Within DFT (PBEsol), trigonal lanthanum yttriate (LaYO₃) in P3m1 (ε_[0001] = +1.5%, uniaxial) is found to have a me* of 0.99 m₀.
Within DFT (PBEsol), monoclinic NiCuSe₂S₂ in P2/m (ε_[001] = +0.5%, uniaxial) is found to have a mean density of states in a window of roughly ±0.2 eV centred on EF of 0.543 states/eV per atom, a strain energy of 0.080 meV atom⁻¹ and a stress along the uniaxial loading direction (positive for tension) of 0.357 GPa.
CdHgSeTe in P3m1 (-0.5% uniaxial strain along [0001]) was studied in DFT (PBEsol), where its mean transverse strain ε_trans equals 0.150 %.
Measurements on unstrained TiO2 (rutile, P42/mnm) find a highest zone-centre phonon of 826 cm⁻¹ (Raman). TiO2 in Pnma (+1.5% shear strain between [100] and [010]) was studied in DFT (r2SCAN) (remark: without LO-TO splitting), where its highest phonon wavenumber at q = 0 (without LO–TO splitting) equals 1017 cm-1.
In4P3As in Pm was studied in DFT (PBEsol), where its volume per atom equals 26.1 Å^3/atom.
Within DFT (PBEsol), HfMoN2 in P-6m2 is found to have a volume per atom of 12.3 Å^3/atom.
Within DFT (PBEsol), NbCo2 in Fd-3m (on the lattice of NbRu2) is found to have a net magnetic moment μ of 0.86 μB/atom.
Experimentally, unstrained VCl3 (R-3) has a volume of 22.62 Å³/atom (diffraction). Within rVV10, rhombohedral vanadium trichloride (VCl₃) in R3̄ (under biaxial strain of +1% in the (0001) plane) (remark: not the ground state) is found to have a volume per atom of 22.7 Å^3/atom.
cubic MoWCo₄ in F4̄3m was studied in MACE-MPA-0 (machine-learned potential), where its K0 equals 226 GPa.
MgCdCo2O4 in Pm was studied in DFT (r2SCAN) (remark: not the ground state), where its mean density of states in a window of roughly ±0.2 eV centred on EF equals 0.106 states/eV per atom, its spin polarization around the Fermi energy equals -91.98 % and its largest single-site spin moment (m_max) equals 2.626 μ_B.
hexagonal InMnO₃ in P6₃/mmc was studied in DFT (PBE) (remark: not the ground state), where its net magnetic moment μ equals 0.75 μB/atom.
Experiment gives Si0.5Ge0.5 (alloy, amorphous) an optical gap of 1.43 eV (film, hydrogenated a-Si,Ge:H, about 50 at.% Ge, magnetron sputtered, Tauc plot). Within PBE0@PBE, orthorhombic SiGe in Pmma is found to have a calculated band gap of 1.48 eV.
trigonal NbSi₃C₄ in P3m1 was studied in DFT (PBEsol), where its mean density of states in a window of roughly ±0.2 eV centred on EF equals 0.421 states/eV per atom.
Within DFT (PBEsol), trigonal In₂PAs in P3m1 (ordered, space group P3m1, 38% unlike pairs) is found to have a volume per atom of 26.8 Å^3/atom.
Within MACE-MPA-0 (machine-learned potential), rhombohedral Li₂Co₃TaO₈ in R3̄m is found to have a Hill shear modulus of 45.69 GPa, a Young's modulus E in the Hill approximation of 116.1 GPa, an elastic constant C11 of 157.7 GPa, an elastic constant C12 of 56.32 GPa, an elastic constant C13 of 37.41 GPa and an elastic constant C33 of 182.7 GPa.
Experimentally, Ag2ZnSnS4 (I-42m) has a = 5.786, c = 10.829 Å (pirquitasite, stannite type). Experimentally, Ag2ZnSnS4 (pirquitasite, I-4) has a density of 4.822 g/cm³ (calculated from X-ray cell, X-ray diffraction). Within DFT (r2SCAN), stannite AZTS is found to have a cell parameter a of 5.482 Å, a cell length c of 12.18 Å, a D_calc of 4.790 g/cm³ and a mean nearest-neighbour (NN) spacing of 2.410 Å.
Within DFT (PBE), tetragonal ScTaN₂F₂ in P4̄m2 is found to have a volume per atom of 11.6 Å^3/atom.
LaSc2N3 in P-3m1 was studied in DFT (r2SCAN), where its formation energy from the elements equals -1.80 eV per atom.
Within LAK, orthorhombic HfZr₃O₈ in C222 is found to have a calculated band gap of 4.69 eV.
In3PSb2 in I4/mmm (-0.8% uniaxial strain along [100]) was studied in SevenNet-0 (machine-learned potential), where its volume per atom equals 27.0 Å^3/atom.
orthorhombic Be₇Nb₃Ni₄ in Cmcm was studied in DFT (PBE), where its cell parameter a equals 2.967 Å, its b-axis lattice constant equals 20.47 Å and its cell length c equals 10.06 Å.
A two-dimensional crystal of SnCdSe₂ was studied in hybrid DFT (HSE06), where its calculated band gap equals 1.43 eV.
Within DFT (PBEsol), trigonal ZrSiC₂ in P3m1 is found to have a calculated band gap of 0.55 eV.
rhombohedral Zn₂SnSiO₆ in R3 (under biaxial strain of -1.2% in the (0001) plane) was studied in MACE-MPA-0 (machine-learned potential), where its volume per atom equals 10.5 Å^3/atom.